{"formula": "Ag2PbS3", "sg": "Cmc21", "xc": "DFT (r2SCAN)", "mean atomic volume [Å3/atom]": 25.4}
{"formula": "Ag6Pd2Ru", "sg": "Immm", "xc": "PET-OMat-S (machine-learned potential)", "mean atomic volume [Å3/atom]": 16.8}
{"formula": "LaMg2Si2", "sg": "P-3m1", "xc": "MS2", "mean atomic volume [Å3/atom]": 24.4}
{"formula": "In3Y3Zn2", "sg": "P-62m", "xc": "hybrid DFT (HSE06)", "remark": "doubtful: it relaxed to a cell whose proportions differ from the given one's by over 8%", "mean atomic volume [Å3/atom]": 24.3}
{"formula": "D022 NbPd3", "sg": "I4/mmm", "case": "biaxial ε∥ = +3%, (110) plane", "xc": "DFT (r2SCAN)", "mean atomic volume [Å3/atom]": 15.9, "experimental value": "unstrained NbPd3 (I4/mmm): volume 14.90 Å³/atom (diffraction)"}
{"formula": "Au2LaLi2", "sg": "I4/mmm", "case": "biaxial ε∥ = +1.6%, (001) plane", "xc": "HISS+SOC", "mean atomic volume [Å3/atom]": 21.7}
{"formula": "Cu4Al", "sg": "P213", "xc": "EAM (force field)", "mean atomic volume [Å3/atom]": 12.7}
{"formula": "CsCu2F6Rb", "sg": "I422", "xc": "DFT (LDA)", "remark": "doubtful: it relaxed to a cell whose proportions differ from the given one's by over 8%", "mean atomic volume [Å3/atom]": 13.1}
{"formula": "CdZn5SSe5", "sg": "P3m1", "case": "-2.4% uniaxial strain along [11-20]", "xc": "MACE-MPA-0 (machine-learned potential)", "mean atomic volume [Å3/atom]": 24.0}
{"formula": "bcc indium metal", "xc": "DFT (LDA)", "mean atomic volume [Å3/atom]": 24.6, "experimental value": "In (I4/mmm): volume 26.14 Å³/atom (diffraction)"}
{"formula": "Mg2LaTaO6", "sg": "R-3", "case": "+2% uniaxial strain along [11-20]", "xc": "PET-MAD-S 1.6 (machine-learned potential)", "mean atomic volume [Å3/atom]": 12.9}
{"formula": "La3Hg2Sn4", "sg": "C2/m", "xc": "r2SCAN+rVV10", "mean atomic volume [Å3/atom]": 29.1}
{"formula": "GaNbRh6", "sg": "P4/mmm", "xc": "DFT-PBEsol", "mean atomic volume [Å3/atom]": 13.9}
{"formula": "α-elemental chromium", "case": "biaxial ε∥ = -0.5%, (001) plane", "xc": "DFT (r2SCAN)", "mean atomic volume [Å3/atom]": 11.1, "experimental value": "unstrained Cr (Im-3m): volume 11.99 Å³/atom (diffraction)"}
{"formula": "Ag3Dy3GeSi2", "sg": "P-62m", "xc": "MACE-MPA-0 (machine-learned potential)", "mean atomic volume [Å3/atom]": 20.4}
{"formula": "Pb3Ti5", "sg": "P63/mcm", "xc": "SOGGA", "mean atomic volume [Å3/atom]": 19.3}
{"formula": "AgAlZr", "sg": "P-62m", "xc": "DFT-PBEsol", "mean atomic volume [Å3/atom]": 18.3}
{"formula": "sodium titanium disulfide", "sg": "P-3m1", "xc": "r2SCAN-L", "mean atomic volume [Å3/atom]": 17.9, "experimental value": "NaTiS2 (R-3m): volume 17.87 Å³/atom (diffraction)"}
{"formula": "InSiTi2", "sg": "P4/mmm", "xc": "DFT-PBEsol", "mean atomic volume [Å3/atom]": 16.2}
{"formula": "rhombohedral graphite (carbon)", "sg": "R-3m", "case": "-1.5% uniaxial strain parallel to [11-20]", "xc": "r2SCAN+rVV10", "mean atomic volume [Å3/atom]": 8.6, "experimental value": "unstrained C (R-3m): volume 8.74 Å³/atom (diffraction)"}
{"formula": "Al2C2Ta", "sg": "C2/c", "xc": "DFT (r2SCAN)", "mean atomic volume [Å3/atom]": 11.7}
{"formula": "Ca2FeMoO6", "sg": "Fm-3m", "xc": "DFT (r2SCAN)", "mean atomic volume [Å3/atom]": 11.8, "experimental value": "Ca2FeMoO6 (P21/c): volume 11.52 Å³/atom (diffraction)"}
{"formula": "CdMgO2", "sg": "Cmc21", "xc": "DFT (r2SCAN)", "mean atomic volume [Å3/atom]": 13.0}
{"formula": "CoNiSn6", "sg": "R-3", "xc": "SevenNet-0 (machine-learned potential)", "mean atomic volume [Å3/atom]": 23.3}